First-principles data

1. X2-yttrium orthosilicate, +1.5% biaxial strain in the (010) plane, other dimensions held: CAM-B3LYP calculated lowest direct bandgap 9.547 eV [experiment: unstrained Y2SiO5 (C2/c): optical gap = 6.69 eV (8 K)]
2. Hf2PtSe4Te2 (Cm): MS-B86bl calculated lowest direct bandgap 0.551 eV
3. C₂F₆Se (P2₁/m, No. 11), at 1.5 GPa: HSE06+D3 calculated lowest direct bandgap 4.396 eV
4. ferroelectric LiTaO3 (R3c), +2.25% shear strain between [0001] and [11-20]: DFT-HSE06 calculated lowest direct bandgap 5.319 eV, strain energy per atom 1.653 meV atom⁻¹, shear stress σ_s 2.244 GPa [experiment: unstrained LiTaO3 (R3c): smallest direct gap = 4.9 eV (298 K)]
5. Ba₂ScBiTi₂O₉ (Cmmm, No. 65): DFT-r2SCAN calculated lowest direct bandgap 2.796 eV
6. CuNbO3 (C2/m), +1.5% uniaxial strain along [001]: B3LYP calculated lowest direct bandgap 2.698 eV [experiment: unstrained CuNbO3 (C2/m): smallest direct gap = 2.09 eV (powder, diffuse reflectance)]
7. NaBa₂O₆At (Fm3̄m, No. 225), -1.2% uniaxial strain along [001]: DFT-HSE06 calculated lowest direct bandgap 2.897 eV, strain energy per atom 0.989 meV atom⁻¹, stress along the uniaxial loading direction (positive for tension) -1.631 GPa
8. phosphorus trioxide (R3m, No. 160): vdW-DF2 calculated lowest direct bandgap 4.219 eV
9. C₈H₂₄Al₂N₂ (P2₁/c, No. 14): vdW-DF3-opt1 calculated lowest direct bandgap 5.231 eV
10. cadmium lead tin sulfide (Cd₂Pb₃SnS₆) (P3m1, No. 156): r2SCANh calculated lowest direct bandgap 1.118 eV
11. Ag₂ZnSiS₄ (I4̄, No. 82), -4.5% biaxial strain in the (001) plane: r2SCANh calculated lowest direct bandgap 2.949 eV [experiment: unstrained Ag2ZnSiS4 (Pc): optical gap = 3.28 eV]
12. CH₃F (P2₁/c, No. 14), at 2 GPa: HSE06+D3(BJ) (remark: doubtful: the cells may differ in a second way, such as a distortion that only some of them made, so their differences needn't come from the stated change) calculated lowest direct bandgap 9.139 eV, directional harmonic mean hole mass ⟨1/m_h*⟩⁻¹ 2.091 m_0